How well do first-principles methods describe CsCl-type PdCu?

### Resistivity at 300 K
| source | value | notes |
|---|---|---|
| PBEsol | 4.41 μΩ cm | calculated |
| r²SCAN | 3.71 μΩ cm | calculated |
| lab | 5.48 μΩ cm | polycrystal, 295 K, resistometry |

### Band gap
| source | value | notes |
|---|---|---|
| PW91 | 0.00 eV | calculated |
| GW (G0W0 from PBEsol) | 0.00 eV | calculated |
| N12 | 0.00 eV | calculated |
| optB88-vdW | 0.00 eV | calculated |
| r²SCAN | 0.00 eV | calculated |
| r2SCAN+SOC | 0.00 eV | calculated |
| AM05 | 0.00 eV | calculated |
| rMS-RPBEl | 0.00 eV | calculated |
| LDA | 0.00 eV | calculated |
| MS1 | 0.00 eV | calculated |
| PBE | 0.00 eV | calculated |
| rSCAN | 0.00 eV | calculated |
| PBEsol | 0.00 eV | calculated |
| HSE06 | 0.00 eV | calculated |
| lab | 0 eV | metallic, no gap |